Simulation summary

PBEsol0 predicts that a substitutional Cs impurity at the Fr site (CsFr) in F3 Fr1 K2 in P3̄m1 (1-in-9 replacement) has a calculated largest gap near E_F of 7.899 eV and a calculated occupied-unoccupied gap of 7.899 eV. r²SCAN gives In4AlAs5 in I-4 a calculated largest gap near E_F of 0.568 eV and a calculated occupied-unoccupied gap of 0.568 eV. r²SCAN predicts that Hf1 S2 Se2 Ti1 in P3m1 has a calculated largest gap near E_F of 0.285 eV and a calculated occupied-unoccupied gap of 0.285 eV. CAM-B3LYP gives RbTlBr3 in R-3 (remark: doubtful) a calculated largest gap near E_F of 4.471 eV. HSE gives CdZnSSe in Pm a calculated largest gap near E_F of 1.807 eV and a calculated occupied-unoccupied gap of 1.807 eV. Experimentally, Cd0.5Zn0.5S0.5Se0.5 (wurtzite, P63mc) has a band gap of 2.43 eV (film, 300 K, optical transmission). PBEsol+U+D3(BJ) predicts that Pu substituting for U in K4BaU3O12 in Im-3m (1 in 6) (remark: doubtful) has a calculated largest gap near E_F of 1.682 eV. LDA gives a substitutional Ti impurity at the Al site (TiAl) (site 3 of 7) in Al7 Ga1 Sb8 in P3m1 (1-in-21 replacement) (remark: doubtful) a calculated largest gap near E_F of 0.222 eV. HSE predicts that a substitutional Sr impurity at the Sc site (SrSc) in perovskite YScO₃ (1-in-8 replacement) has a calculated largest gap near E_F of 4.034 eV, a calculated occupied-unoccupied gap of 1.985 eV, a M_tot per cell of 1 μB and a largest local magnetic moment (spin contribution) of 0.674 μB. In the lab, YScO3 (amorphous) shows a band gap of 6.0 eV (film). HSE gives Se substituting for O (next to 1 Ti and 3 Zn) in Zn2TiO4 in P4322 (1 in 16) a calculated largest gap near E_F of 2.905 eV and a calculated occupied-unoccupied gap of 2.905 eV. Experimentally, undoped Zn2TiO4 (cubic inverse spinel, Fd-3m) has an optical gap of 3.56 eV (direct Tauc plot, phase assigned within multiphase powder, diffuse reflectance Tauc plot). r2SCAN0 predicts that a substitutional Se impurity at the O site (SeO) (site 3 of 4) in Ba1 O4 Te1 in P2₁/c (1-in-32 replacement) (remark: doubtful: the cell isn't fully relaxed) has a calculated largest gap near E_F of 4.837 eV and a calculated occupied-unoccupied gap of 4.837 eV. HSE gives Pb5 S1 Se7 Sn3 in Pm a calculated largest gap near E_F of 0.441 eV and a calculated occupied-unoccupied gap of 0.441 eV. HSE predicts that a substitutional Hf impurity at the W site (HfW) in scheelite-type BaWO₄ (1-in-4 replacement) has a calculated largest gap near E_F of 3.784 eV, a calculated occupied-unoccupied gap of 1.538 eV, a M_tot per cell of 2 μB and a largest local magnetic moment (spin contribution) of 0.668 μB. r2SCAN+D3(BJ)-ATM gives zircon-type LuVO4 in I41/amd a calculated largest gap near E_F of 3.329 eV and a calculated occupied-unoccupied gap of 3.329 eV. As measured, it has an optical gap of 3.76 eV (at an unstated temperature, by optical absorption, on a single crystal). HSE gives a neutral Cu interstitial (Cuᵢ) in Ca3 O6 Ru1 in R3̄ (40-atom host supercell) (remark: doubtful) a calculated largest gap near E_F of 0.753 eV, a calculated occupied-unoccupied gap of 0.753 eV, a M_tot per cell of 9 μB and a largest local magnetic moment (spin contribution) of 2.134 μB. HSE06+D3(BJ) predicts that a substitutional Sb impurity at the Sn site (SbSn) in S8 Sn1 Ti2 Zr1 in P2/m (1-in-4 replacement) has a calculated largest gap near E_F of 0.204 eV and a calculated occupied-unoccupied gap of 0.000 eV. HISS predicts that a neutral vacancy on the Te sublattice (VTe) (site 3 of 4) in a sheet of Re1 Te2 (36-atom host supercell) has a calculated largest gap near E_F of 1.225 eV and a calculated occupied-unoccupied gap of 1.225 eV. HSE predicts that Al1 As1 B5 P5 in Pm has a calculated largest gap near E_F of 0.603 eV and a calculated occupied-unoccupied gap of 0.603 eV. HSE gives C1 Hg1 N2 in P2₁/c a calculated largest gap near E_F of 2.957 eV and a calculated occupied-unoccupied gap of 2.957 eV. HISS gives a substitutional C impurity at the Sn site (CSn) (site 4 of 6) in Si1 Sn1 in Pmm2 (doped with 8.33% carbon) a calculated largest gap near E_F of 0.594 eV and a calculated occupied-unoccupied gap of 0.594 eV. HSE predicts that As substituting for P (site 3 of 7) in Ga6AlP7 in R3m (1 in 21) has a calculated largest gap near E_F of 2.206 eV and a calculated occupied-unoccupied gap of 2.206 eV. optB88-vdW gives Bi1 La1 O3 in R3̄ a calculated largest gap near E_F of 2.795 eV and a calculated occupied-unoccupied gap of 2.795 eV. rVV10 predicts that Br2 Cl1 Y1 in C2/m has a calculated largest gap near E_F of 3.526 eV and a calculated occupied-unoccupied gap of 3.526 eV. LDA gives HgZn3Te4 in Pm a calculated largest gap near E_F of 0.705 eV and a calculated occupied-unoccupied gap of 0.705 eV. rVV10 gives alpha-MoO₃ a calculated largest gap near E_F of 1.846 eV and a calculated occupied-unoccupied gap of 1.846 eV. Experiment gives MoO3 (Pnma) a band gap of 2.9 eV (direct). r2SCAN+rVV10 gives W substituting for V (site 1 of 4) in V2O3F3 in P1 (1 in 12) a calculated largest gap near E_F of 1.148 eV and a calculated occupied-unoccupied gap of 0.665 eV. DSH gives a substitutional vanadium impurity at the Ga site in zincblende GaN in F4̄3m (1-in-16 replacement) (remark: doubtful) a calculated largest gap near E_F of 3.327 eV. In the lab, undoped GaN (zincblende, F-43m) shows a band gap of 3.23 eV (direct, modulated photoreflectance). DD-RSH-CAM predicts that Hf2 Se8 Sn1 Zr1 in P3m1 has a calculated largest gap near E_F of 1.071 eV and a calculated occupied-unoccupied gap of 1.071 eV. GGA-PBEsol gives Ge3 Mg1 O8 Zn1 in Cm a calculated largest gap near E_F of 2.744 eV and a calculated occupied-unoccupied gap of 2.744 eV. HSE predicts that Cd1 Hg1 Mg1 Te3 in P4̄m2 has a calculated largest gap near E_F of 1.353 eV and a calculated occupied-unoccupied gap of 1.353 eV. GGA-PBEsol predicts that Cd1 Ce1 Cs1 Se3 in Cmcm has a calculated largest gap near E_F of 1.789 eV and a calculated occupied-unoccupied gap of 0.057 eV. As measured, Cd1 Ce1 Cs1 Se3 (Cmcm) has a band gap of 2.4 eV (orthorhombic). HSE gives SiO2 in P212121 a calculated largest gap near E_F of 7.506 eV and a calculated occupied-unoccupied gap of 7.506 eV. Experiment gives SiO2 (hexagonal, P3121) a band gap of 8.9 eV (direct). rev-vdW-DF2 predicts that Pb3CdS4 in Imm2 has a calculated largest gap near E_F of 0.908 eV and a calculated occupied-unoccupied gap of 0.908 eV.